{"formula": "Cs2Ir5O10", "sg": "C2/m", "xc": "r²SCAN", "remark": "the magnetic order is undecided", "net magnetic moment μ [μB per atom]": 0.00}
{"formula": "monoclinic MnV2O6", "case": "face: (1 0 -1)", "xc": "r2SCAN+U", "overpotential for water oxidation to O₂ [V]": 0.88, "free energy change from *OH to *O [eV]": 2.11, "ΔG_OH* [eV]": 1.49}
{"formula": "(H3O)8NiSn3Cl24·32H2O", "sg": "P-1", "xc": "r2SCAN+rVV10", "net magnetic moment μ [μB per atom]": 0.00}
{"formula": "Li8Ca5MgSi4N12", "sg": "P2/m", "xc": "an estimate of Ce³⁺'s light (r2SCAN+U ΔSCF and a learned potential's force constants)", "Ce(III) luminescence Stokes shift (est.) [eV]": 0.31, "estimated PL linewidth of each Ce(III) doublet component at T = 300 K [meV]": 237}
{"formula": "Bi2Zr2O7", "sg": "Fd-3m", "xc": "HSEsol", "ΔEf [eV atom⁻¹]": -2.46}
{"formula": "TaC", "sg": "P6_3/mmc", "xc": "r²SCAN", "modulus of elasticity in shear [GPa]": 228, "E [GPa]": 559, "expt.": "TaC (Fm-3m): shear modulus = 216 GPa (room-temperature experiment of Brown et al. 1966), Young's modulus = 560 GPa"}
{"formula": "BaIr2S4", "sg": "P2_1/m", "xc": "r²SCAN", "ΔEf [eV atom⁻¹]": -1.04}
{"formula": "W2MoGeSi5", "sg": "Fmm2", "case": "interstitial H atom (H(i))", "xc": "r²SCAN", "net cell magnetic moment change ΔM for one added H atom [Bohr magnetons]": 0.00}
{"formula": "TaSbO5", "sg": "P2_1/c", "xc": "HSE", "theoretical energy gap [eV]": 4.55}
{"formula": "Ge2SeS", "sg": "R3m", "xc": "G0W0 with spin-orbit coupling", "theoretical energy gap [eV]": 0.58, "expt.": "Ge2SeS (alloy, Pnma): band gap = 1.28 eV (optical absorption)"}
{"formula": "BaTiP2", "sg": "R-3m", "xc": "r²SCAN", "bulk modulus [GPa]": 74}
{"formula": "Nb2Se", "sg": "P4/nmm", "xc": "vdW-DF-cx", "crystallographic density Dx [g/cm³]": 7.93, "formation energy with respect to competing phases [meV/atom]": 14, "electronic DOS g(EF) [per eV per atom]": 0.64}
{"formula": "Zn5Ga3Al2As5S5", "sg": "Pmm2", "case": "(100) surface", "xc": "r²SCAN", "surface energy per unit area [J/m²]": 0.65}
{"formula": "Nb2CP(10-10)", "sg": "P6_3/mmc", "xc": "r²SCAN", "remark": "on (10−10), O next to Nb, H to P", "EFS(H2O dissociation, adjacent fragments, r²SCAN) [eV]": -1.25}
{"formula": "Cs3Li2CuTe3", "sg": "Cmme", "xc": "HSE06+D3", "net magnetic moment μ [μB per atom]": 0.00}
{"formula": "Cs3RbPtTe", "sg": "Pmn21", "case": "(011) surface", "xc": "r2SCAN+rVV10", "surface energy per unit area [J/m²]": 0.34}
{"formula": "BaBeO2(110)", "sg": "Cmcm", "xc": "r²SCAN", "surface energy per unit area [J/m²]": 0.27}
{"formula": "NiIrSb2", "sg": "P-3m1", "xc": "optB86b-vdW", "atomic volume [Å3/atom]": 18.6}
{"formula": "CuAu2TaTe4", "sg": "Pma2", "xc": "r2SCAN+rVV10", "modulus of elasticity in shear [GPa]": 20, "E [GPa]": 50}
{"formula": "Nb6O13", "sg": "C2/m", "xc": "r²SCAN", "magnetization [T]": 0.00, "abs((N_↑ − N_↓)/(N_↑ + N_↓)) at EF [%]": 0.00}
{"formula": "IrTe3", "sg": "Im-3", "xc": "r2SCAN+rVV10", "bulk modulus [GPa]": 85}
{"formula": "CsSrRu4As4", "sg": "P4/mmm", "xc": "r2SCAN+rVV10", "net magnetic moment μ [μB per atom]": 0.00}
{"formula": "Ti2AlGeSi2(001)", "sg": "Amm2", "case": "sites: 1", "xc": "RPA, on RPBE's structures", "ΔE_H* (RPA) [eV]": -0.06}
{"formula": "delafossite LaCuO2(01-12)", "sg": "R-3m", "case": "against: GaAs", "xc": "r2SCAN+rVV10", "depth of the valence band maximum below the vacuum level in semilocal DFT [eV]": 4.47, "semilocal electron affinity χ = E_vac − EC [eV]": 1.74}
{"formula": "SrSO4", "sg": "I4_1/a", "xc": "HSE", "HSE06 conduction-band complexity factor": 1, "minimum eigenvalue of the electron effective mass tensor at the HSE06 level [mₑ]": 0.46, "HSE06 electron effective mass along the heaviest direction [mₑ]": 0.47, "minimum same-k energy spacing from the lowest conduction band to the next near the conduction band minimum in HSE06 [eV]": 0.76, "assured electron Fermi-surface complexity factor Nv*K* at the HSE06 level": 1, "assured m*_DOS,e (HSE06) [mₑ]": 0.45}
{"formula": "SnSi2Se4S2", "sg": "Ibam", "xc": "HSE", "theoretical energy gap [eV]": 2.73}
{"formula": "MnTi3O6", "sg": "R3", "xc": "r²SCAN", "modulus of elasticity in shear [GPa]": 76, "E [GPa]": 203}
{"formula": "Pa3Co3Sb4", "sg": "I-43d", "xc": "r²SCAN", "net magnetic moment μ [μB per atom]": 0.00}
{"formula": "ZrGa2Al", "sg": "P-3m1", "xc": "r²SCAN", "theoretical energy gap [eV]": 0.00}
{"formula": "Li2Mg3Mo5N10", "sg": "R3m", "xc": "r²SCAN", "ΔEf [eV atom⁻¹]": -0.92}
{"formula": "KBa7Cu4(AsO4)7(SO4)", "sg": "Pm", "xc": "HSE", "remark": "the magnetic order is undecided", "maximum on-site magnetic moment [Bohr magnetons]": 0.75, "magnetization [T]": 0.00, "energy by which FM order is favored over the best competing order [meV per magnetic atom]": -7}
{"formula": "Li16Ni4SiO4(PO4)7", "sg": "P1", "xc": "r2SCAN+U", "bulk modulus [GPa]": 53}